Computed values

## NaBiS2 in Fdd2, (100) surface, 9.9 Å film
PBEsol results
theoretical minimum direct energy gap: 0.989 eV
experiment: NaBiS2 (alloy, Fm-3m): band gap 1.4 eV (nanostructure, optical absorption)

## rhombohedral Br1 K1 P1 Ti1 in R3m, (11-20) surface plane, 5.7 Å thin film
PBEsol results
remark: doubtful: the cells may differ in a second way, such as a distortion that only some of them made, so their differences needn't come from the stated change
average nearest-neighbor distance: 2.592 Å
film thickness (nucleus to nucleus): 5.525 Å
minimum nearest-neighbour distance: 2.305 Å

## trigonal Hf1 S1 Se1 in P-3m1, P atom occupying a S lattice site (PS), 1 of 8 replaced
PBE results
theoretical widest band gap in the vicinity of the Fermi level: 0.389 eV
theoretical ε(lowest unoccupied) − ε(highest occupied): 0.000 eV

## cubic Ag2O in Pn-3m
r2SCAN results
remark: doubtful: it includes the strain energy of another functional's geometry
formation energy from the elements: -0.14 eV per atom
experiment: formation enthalpy -31 kJ/mol (298 K, Kubaschewski thermochemical tables)

## tetragonal C2 Cd1 Ga1 Sc1 in P-4m2
PBE results
volume per atom: 15.9 A^3/atom

## V2CAs MAX phase, (11-20) surface plane, 7.7 Å thin film
PBEsol results
surface energy γ: 2.58 J/m2

## Laves phase CsBi2 in Fd-3m, Sb atom occupying a Bi lattice site (SbBi), 1 of 16 replaced
PET-OMat-S (machine-learned potential) results
substitution energy: 0.03 eV

## Cu2InAlO4 in C2/m
PBEsol results
formation energy from the elements: -1.60 eV per atom

## hexagonal Al2 N3 Sc1 in P63mc, neutral N vacancy (VN) (next to 4 Al), supercell size: 48 atoms, reference: pure elements
PBEsol results
E_form: 5.34 eV

## Tl in Im-3m, (111) surface, 9.2 Å film
RPBE results
work function φ: 3.16 eV
experiment: Tl (β, Im-3m): work function 3.78 eV (polycrystal, 533 K, photoemission)

## cubic AlN in F-43m, (1 1 0) surface plane, 13.9 Å thin film
PBE results
ionisation energy: 5.61 eV
experiment: AlN (P63mc): ionisation energy 9.5 eV (air-exposed epitaxial film, unchanged after sputter and anneal, synchrotron ARUPS)

## monoclinic ordered TiNiGe0.5Si0.5 in P21/m, (0 1 0) surface plane, 5.5 Å thin film
PBEsol results
surface energy γ: 2.63 J/m2

## cubic ordered Sn0.25Si0.75C in P-43m
PBE results
volume per atom: 11.8 A^3/atom

## PtPdSe4 in P21/c, (010) surface, 5.9 Å film
HSE06@PBE results
theoretical band gap: 1.64 eV

## tetragonal Al2 Cu1 Ir1 in P4/mmm
PET-MAD-S 1.6 (machine-learned potential) results
C44: 116.5 GPa

## rhombohedral Al4 Ga3 Tl1 in R-3m
MACE-MPA-0 (machine-learned potential) results
formation energy from the elements: 0.15 eV per atom

## rhombohedral NaNbO3 in R3c, (11-20) surface plane, 8.2 Å thin film
PBEsol results
electron affinity (EA): 4.30 eV

## rhombohedral Ge1 Sb2 Se1 Te3 in R3m, 2D form, N = 2 layers
r²SCAN+rVV10 results
remark: doubtful
work function φ: 3.98 eV

## monoclinic Cu2 Ge1 Se3 in Cc, neutral Se vacancy (VSe) (site 3 of 3), supercell size: 36 atoms, reference: pure elements
LDA results
remark: doubtful: it includes the strain energy of another functional's geometry
E_form: 1.84 eV

## orthorhombic ordered Hf0.5Zr0.5O2 in Pmmn, (0 1 0) surface plane, 7.2 Å thin film
MACE-MPA-0 (machine-learned potential) results
surface energy γ: 0.88 J/m2

## zinc-blende GaAs in F-43m, (110) surface, 10.2 Å film
LDA results
ionisation energy: 5.13 eV
experiment: ionisation energy 5.4 eV (single crystal, (110) face, cleaved surface, photoelectric yield spectra)

## orthorhombic B4 Cr1 in Immm
RPBE results
DOS within ~0.4 eV of E_F: 0.132 states/eV per atom

## hexagonal ordered Hf0.5Zr0.5N in P-6m2, Sc atom occupying a Zr lattice site (ScZr), 1 of 9 replaced
r2SCAN results
DOS within ~0.4 eV of E_F: 0.239 states/eV per atom

## trigonal As1 Ga1 In1 N1 in P3m1, (11-20) surface plane, 7.4 Å thin film
PBE results
electron affinity (EA): 4.39 eV